Task: estimate the r2SCAN+rVV10 result for a neutral Se vacancy defect (Vac_Se) in KPt2Se3 (No. 164) (Se-rich).
Answer: E_form 2.86 eV

Task: estimate the DFT-r2SCAN result for a Fe5Ni2ZnSb16(100) slab (No. 10).
Answer: specific surface energy 0.78 J/m²

Q: What does r2SCAN+rVV10 give for ordered BeTe0.5Se0.5 (No. 122)?
A: The formation energy per atom is -0.68 eV/atom.

Task: estimate the HSE06, with the vacuum from r2SCAN result for a Ra3Er2O5Br2(001) slab (No. 139) (remark: 4f levels left out).
Answer: electron affinity χ calculated with HSE06 1.56 eV and ionization energy of the lowest-energy surface (HSE06) 6.79 eV

Task: estimate the DFT-r2SCAN result for SrCa3Cu (No. 11).
Answer: bulk modulus B0 16 GPa

Q: What does r2SCAN+U+rVV10 give for Ni3O(OH)4 (No. 164)?
A: The formation energy per atom is -1.16 eV/atom.

Task: estimate the the study of adsorption in HSE06+D4 (starting from r2SCAN's structures) result for a trigonal V6C5(2-1-14) slab.
Answer: ΔE_O* (HSE06+D4) -0.86 eV

Task: estimate the DFT-r2SCAN result for a La3Cu4Sn4(010) slab (No. 71).
Answer: specific surface energy 1.03 J/m²

Task: estimate the r2SCAN+rVV10 result for Cs2HgSiTe4 (No. 121).
Answer: rigidity modulus 9 GPa and modulus of elasticity 24 GPa

Task: estimate the DFT-r2SCAN result for the (31-2) surface of Nb5Mo (C2/m).
Answer: vacuum work function 3.99 eV

Q: What does r2SCAN+rVV10 give for a neutral In vacancy defect (Vac_In) in BiIn4Se3 (No. 139) (In-rich)?
A: The E_form is 0.30 eV.

Task: estimate the r2SCAN+rVV10 result for a C5H7ON3S·3H2O(110) slab (No. 2).
Answer: specific surface energy 0.20 J/m²

Q: What does DFT-HSE06 give for alpha-BaHf(PO4)2?
A: The computed direct gap Eg^dir is 6.96 eV.

Task: estimate the rev-vdW-DF2 result for Bi2SeS2 (No. 62).
Answer: formation energy per atom -0.40 eV/atom

Task: estimate the DFT-HSE06 result for AlGePo (No. 164).
Answer: computed VBM–CBM gap 0.88 eV

Q: What does DFT-r2SCAN give for FeIr3 (I4/mmm)?
A: The mean formation energy of a set of vacancies is 2.17 eV.

Task: estimate the the study of doping limits (r2SCAN, against HSE06's band edges) result for Ga5As3Te3 (No. 25).
Answer: n-type doping limit below the conduction band minimum 0.06 eV, p-type pinning energy relative to the VBM -0.75 eV and larger of the n-type and p-type doping limits 0.06 eV

Task: estimate the DFT-r2SCAN result for a Zn2GaO2N(010) slab (No. 36) (against: GaN).
Answer: ionisation energy I at the semilocal level 6.03 eV and electron affinity (semilocal DFT) 4.62 eV

Q: What does DFT-r2SCAN give for NdAlO3 perovskite (No. 167)?
A: The volume per atom is 10.6 Å3/atom.
Experimentally, it has a volume of 10.69 Å³/atom (diffraction).

Q: What does the study of a defect (r2SCAN, against HSE06's band edges) give for a Sn-for-As substitution (Sn_As) in ordered Cd0.5Zn0.5SiAs2 (No. 82)?
A: The formation energy of the defect with the Fermi level at mid-gap, under growth conditions that favour it is 1.30 eV and the formation energy of the defect on its preferred site (Fermi level at midgap, most favourable chemical potentials) is 1.30 eV.

Q: What does DFT-r2SCAN give for YScSe3 (No. 63)?
A: The computed direct gap Eg^dir is 0.99 eV.

Task: estimate the DFT-r2SCAN result for a D03 FeCo3(331) slab.
Answer: vacuum work function 4.52 eV

Task: estimate the DFT-HSE06 result for Ba2InO3Br (P4/nmm).
Answer: computed VBM–CBM gap 3.27 eV

Task: estimate the DFT-r2SCAN result for CaSiO3 (P21/c).
Answer: electronic part of the relative permittivity at the r²SCAN level 2.88